Simulation summary

| Formula | Symmetry | System | Theory | Remark | Result | experiment |
|---|---|---|---|---|---|---|
| Ba3SiO3 | I-42m | - | DD-r2SCANH with spin-orbit coupling | - | DD-r2SCANH minimum direct gap minus fundamental gap 0.00 eV | - |
| SrLiCl3 | P63/m | - | r2SCAN+rVV10 | - | cell volume per atom 22.4 Å^3/atom | - |
| Cu3RbO4 | Cmmm | - | r2SCAN+rVV10 | - | E_form -0.91 eV atom⁻¹ | - |
| protactinium(IV) bromide (PaBr4) | I41/amd | - | r2SCAN meta-GGA | - | cell volume per atom 32.2 Å^3/atom | volume = 30.98 Å³/atom (diffraction) |
| CaSr2N6 | C2/m | - | DFT (PBE) | - | density 3.77 g cm⁻³; ΔE vs. competing phases 6 meV per atom; cohesive energy 4.56 eV atom⁻¹; DOS at the Fermi level 0.50 per eV per atom | - |
| Mn2Ga2Se5 | P-3m1 | - | HSE06 hybrid DFT | - | calculated minimum direct band gap 1.02 eV | - |
| ThCs2As2 | Ibam | - | HSE06 hybrid DFT | - | calculated band-gap energy 1.69 eV | - |
| TiICl2 | C2/m | bands: r2scan, kelvin: 600 | r2SCAN+DMFT on the frontier bands at 600 K | - | instantaneous local moment √⟨m_z²⟩ from DMFT for the frontier bands 1 Bohr magnetons | - |
| ReHfSr2O6 | P21/c | - | r2SCAN meta-GGA | - | cell volume per atom 13.1 Å^3/atom | - |
| DyLa2LiS5 | Cmc21 | - | DFT (PBE) | - | ΔE vs. competing phases 32 meV per atom | - |
| Li2HSCl | Pnma | - | r2SCAN meta-GGA | - | density 1.54 g cm⁻³; cohesive energy 3.25 eV atom⁻¹ | - |
| NpAcO4 | P21/c | - | DFT (PBEsol) | the magnetic order is undecided | maximum on-site magnetic moment 1.70 Bohr magnetons; magnetisation μ_0M 0.25 T; ferromagnetic stabilization energy relative to the lowest competing magnetic order 1 meV per magnetic atom | - |
| CsMnAs | P4/nmm | - | DFT (PBE) | - | maximum on-site magnetic moment 3.47 Bohr magnetons; magnetisation μ_0M 0.00 T; magnitude of the spin polarisation of the Fermi-level density of states 0.0 %; ferromagnetic stabilization energy relative to the lowest competing magnetic order -346 meV per magnetic atom | - |
| Mo2Ta3Zr6C9 | I4/mmm | - | r2SCAN meta-GGA | - | maximum on-site magnetic moment 0.96 Bohr magnetons; magnetisation μ_0M 0.00 T; magnitude of the spin polarisation of the Fermi-level density of states 0.0 %; ferromagnetic stabilization energy relative to the lowest competing magnetic order -109 meV per magnetic atom | - |
| V2Tc2O9 | C2/m | - | r2SCAN+U | - | density 4.22 g cm⁻³; ΔE vs. competing phases 43 meV per atom | - |
| Hg2Ce | P6/mmm | - | DFT (PBE) | - | maximum on-site magnetic moment 1.14 Bohr magnetons; magnetisation μ_0M 0.21 T; magnitude of the spin polarisation of the Fermi-level density of states 74 %; ferromagnetic stabilization energy relative to the lowest competing magnetic order 0.0 meV per magnetic atom | - |